[HISS] VAu₃ [P4/nmm, tetragonal]: volume = 16.5 Å^3/atom
[r2SCAN] SrNiIn₃ [Fmm2, orthorhombic]: volume = 24.4 Å^3/atom
[r2SCAN+SOC] NiAlGe [F-43m, cubic], P = 16 GPa: volume = 13.2 Å^3/atom
[PET-OMat-S (machine-learned potential)] Co₅IrNi₂Si₄ [I-42m, tetragonal]: volume = 12.7 Å^3/atom
[MS1] LaW₂Ge₂C [P4/mmm, tetragonal]: volume = 16.8 Å^3/atom
[PBEsol] In₃BP₄ [P-4m2, tetragonal]: volume = 21.4 Å^3/atom
[SCAN] Hf₃TaN₄ [P4/mmm, tetragonal]: volume = 11.1 Å^3/atom
[Stillinger-Weber (force field)] zinc-blende HgSe [F-43m], -1% biaxial strain in the (111) plane: volume = 27.8 Å^3/atom; vs observed: unstrained HgSe (F-43m): volume 27.98 Å³/atom (diffraction)
[r2SCAN] Cs2SrMgBr6 [Fm-3m]: volume = 36.2 Å^3/atom
[AM05] Ta3Ga [Pm-3n]: volume = 16.8 Å^3/atom
[r2SCAN] ordered K₀.₂Na₀.₈Br [R-3m, rhombohedral]: volume = 28.1 Å^3/atom
[PBEsol] Bi2SiO5 [Cmc21], -0.5% biaxial strain in the (100) plane: volume = 13.8 Å^3/atom
[r2SCAN+rVV10] Sc₄AsSe₃ [Cmmm, orthorhombic], (001) plane strained biaxially by +2%: volume = 20.8 Å^3/atom
[HSE06] PdNiO₂ [R-3m, rhombohedral], (0001) plane strained biaxially by +1%: volume = 10.7 Å^3/atom
[N12] PdPt₃Zn₄ [P4/mmm, tetragonal]: volume = 14.1 Å^3/atom
[PBEsol] Hf₂TaNb₅S₁₂ [P1, triclinic]: volume = 20.3 Å^3/atom
[PBEsol] silver gallium selenide (AgGaSe₂) [C2, monoclinic]: volume = 24.3 Å^3/atom; vs observed: AgGaSe2 (I-42d): volume 24.42 Å³/atom (diffraction)
[SOGGA] Sc2Nb2O7 [C2/m]: volume = 13.5 Å^3/atom
[LDA] In4AlPAs4 [Imm2]: volume = 25.9 Å^3/atom
[PET-MAD-S 1.6 (machine-learned potential)] Zn₂SnSe₄ [P-42m, tetragonal]: volume = 25.6 Å^3/atom
[r2SCAN] Cu₂GeSSe₂ [Cmc2₁, orthorhombic], (010) plane strained biaxially by -1.2%: volume = 20.1 Å^3/atom
[AM05] Ti2WAl3 [Cmmm]: volume = 15.4 Å^3/atom
[LAK] CdCoNiPb [F-43m, cubic]: volume = 18.0 Å^3/atom
[SCAN+rVV10] GaAl₄P₂As₃ [I-4m2, tetragonal]: volume = 21.7 Å^3/atom